compound, space group, case, theory, remark, ionization potential (IP) [eV], observed
SnZnSSe, "R3m, #160", "two-dimensional structure, thickness 1 layer", rVV10, doubtful, 5.77, -
beta-magnesium dichloride, -, "two-dimensional structure, 3 layers thick", HSE06@PBE, -, 9.05, -
TaWS4, Cm, "sheet, 1 layer", PBE+D3(BJ), -, 5.74, -
zincite (zinc(II) oxide), -, "(10-10) face, 8.5 Å thick film", HSE06@PBE, -, 7.36, ionisation energy = 7.82 eV ((10-10) face)
AlBN2, Cm, "(010) surface, 4.1 Å film", PBE, -, 4.84, -
wurtzite indium(III) antimonide(10-10) surface, -, 16.2 Å thick film, WC, -, 4.54, InSb (F-43m): ionisation energy = 4.8 eV (photoemission threshold)
cadmium telluride, -, "film with its surfaces parallel to the (10-10) planes, around 12 angstroms thick, outermost tellurium swapped out for selenium", PBE0@PBE, -, 6.38, -
In2SeS, "P3m1, #156", "two-dimensional structure, 3 layers thick", HSE06@PBE, doubtful, 6.19, -
germanium-I(001) surface, -, 12.8 Å thick hydrogen-passivated film, PBE, -, 4.65, -
Ba3P4(010) surface, "Fdd2, #43", 9.2 Å thick film, HSE06@PBE, -, 3.09, -
Ga2AlAs2Sb(11-20) surface, "P3m1, #156", 10.4 Å thick film, HSE06, -, 5.29, -
BaZrPCl, -, two-dimensional structure, PBEsol, doubtful, 3.88, -
Rh2O3(II)-type aluminum oxide(100) surface, -, 14.2 Å thick film, PBE, -, 6.10, -
HfSSe, -, two-dimensional structure, PBEsol, -, 5.70, -
SnSi5(11-20) surface, "P3m1, #156", 8.0 Å thick hydrogen-passivated film, HSE06@PBE, -, 5.07, -
NaLaOSe(11-20) surface, "R3m, #160", 8.0 Å thick film, PBE, -, 4.64, -
beta-digallium triselenide(010) surface, -, 17.5 Å thick film, LDA, -, 5.47, -
Hf2S3Se, "Cm, #8", "two-dimensional structure, 2 layers thick", r2SCAN+D3(BJ), -, 6.34, -
Ga3P2As(010) surface, "Imm2, #44", 17.8 Å thick film, HSE06@PBE, -, 5.50, -
In4Se3S, C2/m, "sheet, 2 layers", r2SCAN+D3(BJ), -, 5.99, -
orthorhombic CsPbBr3, Pnma, "(010) surface, 9.3 Å film", PW91, -, 6.05, "CsPbBr3 (orthorhombic perovskite, Pnma): ionisation energy = 5.3 eV (polycrystalline film, measured in air, photoelectron spectroscopy in air)"
magnesia(001) surface, "Fm-3m, #225", 4.3 Å thick film, HSE06@PBE, -, 6.56, MgO (Fm-3m): ionisation energy = 6.7 eV (MIES)
beta-mercuric sulfide(110) surface, "F-43m, #216", 8.3 Å thick film, PW91, -, 5.46, HgS (phase not stated): ionisation energy = 5.9 eV (photoelectric threshold)
pyrite-type ruthenium ditelluride(001) surface, -, 6.4 Å thick film, r2SCAN, -, 4.95, -
indium monoselenide, "R3m, #160", "two-dimensional structure, 3 layers thick", r2SCAN+D4, -, 5.75, -
WMoSe4, "Pmmn, #59", "two-dimensional structure, 5 layers thick", r2SCAN+D3(BJ)-ATM, -, 5.13, -
PdAsSe, P213, "(110) surface, 4.3 Å film", WC, -, 4.98, -
Cd2SSe(11-20) surface, "P3m1, #156", 6.4 Å thick film, HSEsol, -, 6.61, -
HZO(010) surface, "Pc, #7", 15.2 Å thick film, PBE, -, 7.02, -
MgCd2C3N6, C2/m, "(010) surface, 15.5 Å film", r2SCAN+rVV10, -, 5.07, -
BiSb3O2S4, -, sheet, SCAN, doubtful, 5.65, -
alpha-cristobalite GeO2, P41212, "(001) surface, 7.2 Å film", SCAN, -, 8.35, -